{"formula": "In2AlGaB2Sb6", "sg": "P1", "xc": "r2SCAN", "lowest optical phonon at the zone centre (negative if imaginary) [cm⁻¹]": 46.28}
{"formula": "MgSc₂Ga", "sg": "P4/mmm, tetragonal", "xc": "LDA", "density of states within about 0.2 eV of the Fermi level [states/eV per atom]": 0.827, "mean Fermi velocity [10⁵ m/s]": 2.842}
{"formula": "AuGeAs₂", "sg": "C2/m, monoclinic", "case": "at a pressure of 10 GPa", "xc": "BLYP", "lowest optical phonon at the zone centre (negative if imaginary) [cm⁻¹]": 60.91}
{"formula": "ordered Ga₀.₅Al₀.₅P", "sg": "Pmm2, orthorhombic", "xc": "PET-OMat-S (machine-learned potential)", "volume [Å³ per atom]": 20.9}
{"formula": "Te₃SeO₈", "sg": "C2, monoclinic", "xc": "r2SCAN", "mean distance from Te to its 4 nearest neighbours [Å]": 2.016, "mean distance from Se to its 4 nearest neighbours [Å]": 1.884}
{"formula": "VRh", "sg": "Cmmm", "case": "+3% biaxial strain in the (100) plane", "expt.": "unstrained VRh (P4/mmm): volume 13.58 Å³/atom (diffraction)", "xc": "TM", "volume [Å³ per atom]": 13.8}
{"formula": "BaVNiP₂", "sg": "I4̄m2, tetragonal", "case": "(110) in-plane biaxial strain of +0.8%", "xc": "HSE06", "computed band gap [eV]": 0.00}
{"formula": "CaMg₃Bi₂N₆", "sg": "P1, triclinic", "xc": "PET-OMat-S (machine-learned potential)", "formation energy [eV per atom]": -0.15}